DFT results

VReSe2Te2 (P-6m2)
functional: r²SCAN+rVV10
net spin moment: 0.27 μ_B/atom

CsCaSbCl6 (P312), -0.5% biaxial strain in the (0001) plane
functional: MGGAC
calculated energy band gap: 4.17 eV

KBaHgSb (P42/mmc)
functional: hybrid DFT (HSE06)
calculated energy band gap: 0.94 eV

inverse Heusler Ti2FeGa, -1.2% strain applied along the [111] axis
functional: DFT-PBEsol
cell volume per atom: 13.4 Å³ per atom

ZrFeH (Pmma)
functional: hybrid DFT (HSE06)
mean density of states in a window of roughly ±0.2 eV centred on E_F: 0.259 states/eV per atom
spin polarisation of the electronic states near the Fermi level: 18.81 %
largest single-site spin moment (m_max): 1.869 μ_B

InGa3Al4N2P6 (Cm)
functional: DFT-PBEsol
cell volume per atom: 18.7 Å³ per atom

As2S3 (P21/m)
functional: DFT-PBEsol
VRH shear modulus G: 19.04 GPa
Young's modulus E in the Hill approximation: 45.54 GPa
Poisson's ratio (Voigt–Reuss–Hill average): 0.196
speed of sound (longitudinal, polycrystalline): 3.627 km/s
v_t (polycrystal): 2.230 km/s
observed: As2S3 (amorphous): Young's modulus = 15.9 GPa (298 K), Poisson's ratio = 0.295, longitudinal speed of sound = 2.6 km/s (298 K), transverse speed of sound = 1.49 km/s (290 K); As2S3 (amorphous, glass): shear modulus = 6.48 GPa

Hg3CdS2Se2 (Cmm2)
functional: TM
calculated energy band gap: 0.00 eV

CsKIn2F6 (R3), +2.4% biaxial strain in the (10-10) plane
functional: DFT (r2SCAN)
remark: doubtful
directional harmonic mean hole mass ⟨1/m_h*⟩⁻¹: 1.824 m_e

InGaS3 (P63/mmc)
functional: MACE-MPA-0 (machine-learned potential)
c44: 33.16 GPa
Poisson's ratio (Voigt–Reuss–Hill average): 0.343
speed of sound (longitudinal, polycrystalline): 5.170 km/s
v_t (polycrystal): 2.527 km/s
Debye temperature derived from elastic moduli: 303.9 K

In2BiS (P4/mmm)
functional: GAM
cell volume per atom: 30.4 Å³ per atom

Sb (Fm-3m)
functional: DFT (r2SCAN)
cell volume per atom: 27.2 Å³ per atom
observed: volume = 24.49 Å³/atom (diffraction)